Calculations on Rb2Li4Ac2BiSb3 (Cm) with SevenNet-l3i5 (machine-learned potential) yield a ΔHf of -0.7 eV per atom.
With LDA, we obtain for As replacing Bi in InBi (P4/nmm, #129) (1 in 16) (remark: doubtful: it includes the strain energy of another functional's geometry) a substitution energy of 0.1 eV.
With HSE, we obtain for N substituting for O in Cs2MoOCl5 (I4mm) (1 in 4) a theoretical occupied-unoccupied gap of 1.734 eV, a total magnetic moment per cell of 3 Bohr magnetons and a maximum atom-resolved spin moment of 0.499 Bohr magnetons.
With r²SCAN, we obtain for the (101̄0) face of Zr₃Mn₃Ge₂Si (P6̄2m, #189) (11.3 Å film) an electronic density of states near the Fermi level (within about 0.2 eV) of 0.604 states/eV per atom, a degree of spin polarisation around EF of 2.33 % and a maximum atom-resolved spin moment of 3.833 Bohr magnetons.
Calculations on LaFeCN (P4/nmm, #129) with r2SCAN+rVV10 yield an average volume per atom of 12 Å³ per atom.
With r²SCAN, we obtain for the (100) face of Au₃InSb₂ (I4/mmm, #139) (4.0 Å film) a mean nearest-neighbour distance of 2.672 Å, a slab thickness d between the centres of the outermost atoms of 3.917 Å and a minimum distance between any two atoms of 2.652 Å.
With r²SCAN, we obtain for the (001) face of tetragonal CsTcO₄ (7.0 Å film) a surface energy of 0.1 J m⁻².
Calculations on a two-dimensional structure of PdSnSe₃ with HSE yield a WF of 5.2 eV.
Calculations on the (100) face of CsThS₂F (P2₁/m, #11) (7.9 Å film) with HSEsol yield a theoretical minimum direct energy gap of 4.057 eV.
With PBEsol+DMFT, we obtain for La₃Ru₂Zn₉ (C2/m, #12) a largest persistent d-electron local moment in the paramagnet of 0.121 Bohr magnetons and a largest instantaneous d-shell moment m_inst of 1.404 Bohr magnetons.
With LDA, we obtain for the (10-11) surface of ilmenite-type ZnGeO3 (R-3) (8.2 Å film) a theoretical Eg of 1.8 eV.
In experiments on DyVO4 (I41/amd), the volume is 13.34 Å³/atom (diffraction). With GGA-PBEsol, we obtain for zircon-type DyVO₄ an average volume per atom of 13 Å³ per atom.